Computed values

* iron disilicide (FeSi2) (Fm-3m): HISS calculated band gap Eg 0.00 eV; vs experiment: FeSi2 (β, Cmce): band gap = 0.87 eV (pseudo-direct, approximate)
* PdPt5B2 (Immm): DFT (PBEsol) calculated band gap Eg 0.00 eV
* CrFePt6 (P4/mmm): WC calculated band gap Eg 0.00 eV
* Ta3Co3Al2 (R32): N12 calculated band gap Eg 0.00 eV
* CaAgAsS4 (I-4), I-4 order with 78% unlike pairs: B1WC (remark: doubtful: the cells may differ in a second way, such as a distortion that only some of them made, so their differences needn't come from the stated change) calculated band gap Eg 2.24 eV
* α-molybdenum(VI) oxide (Pnma), (010) biaxial strain, ε = +0.8%: rev-vdW-DF2 calculated band gap Eg 1.90 eV; vs experiment: unstrained MoO3 (Pnma): band gap = 2.9 eV
* HfTa4W5 (P4/mmm), +2.4% shear, axes [100] and [001]: MS-B86bl calculated band gap Eg 0.00 eV
* RuIn2 (I4/mcm), constrained to the RuSn2 lattice: HSE06 hybrid DFT calculated band gap Eg 0.00 eV
* V4ZnC2As (P-6m2), -0.75% [11-20] uniaxial strain: PBEsol+DMFT calculated band gap Eg 0.00 eV
* Ruddlesden-Popper Sr2TiO4 (I4/mmm): DFT (PBEsol) calculated band gap Eg 1.97 eV; vs experiment: band gap = 3.33 eV (Ruddlesden-Popper n=1 layered perovskite, tetragonal, powder, UV-Vis diffuse reflectance)
* Ca2BiTaO6 (Fm-3m): r2SCAN meta-GGA calculated band gap Eg 2.30 eV
* Ca2Ni2Cu (Immm): WC calculated band gap Eg 0.00 eV
* KReBr6 (R-3): r2SCAN meta-GGA calculated band gap Eg 0.00 eV
* ordered Cd0.5Zn0.5Se0.5Te0.5 (R3m): HSE06 hybrid DFT calculated band gap Eg 0.81 eV
* Na2ScInCl6 (R3), ε = +2.25% along [1-100], all other strain components zero: HSEsol calculated band gap Eg 3.72 eV
* ordered MoS0.5SeTe0.5 (P3m1), (0001) biaxial strain, ε = +2%: rev-vdW-DF2 calculated band gap Eg 0.20 eV
* ordered Mg0.5Hg0.25Zn0.25S (Cm), (010) biaxial strain, ε = +1.5%: DFT (PBEsol) calculated band gap Eg 1.21 eV
* C18H10Cl2O2S2 (P-1), P = 2 GPa: DD-RSH-CAM calculated band gap Eg 2.78 eV; vs experiment: C18H10Cl2O2S2 (P-1) at ambient pressure: optical gap = 2.08 eV (295 K, optical spectroscopy)
* Ni2Cu3 (Immm), -1% biaxial strain in the (100) plane: r2SCAN meta-GGA calculated band gap Eg 0.00 eV
* C2H6Zn (P21/c), P = 1 GPa: HSE06+D3(BJ) calculated band gap Eg 5.53 eV
* Cd4Co (Ibam): HSE06 hybrid DFT calculated band gap Eg 0.00 eV
* C4H2N10O7 (Pc), P = 1.5 GPa: DD-PBE0 calculated band gap Eg 4.30 eV
* CaHgAl4Ge2 (R-3m): r2SCAN meta-GGA calculated band gap Eg 0.00 eV
* Pb3CdSe4 (P4/mmm), (100) biaxial strain, ε = -1%: HSE06 hybrid DFT calculated band gap Eg 0.38 eV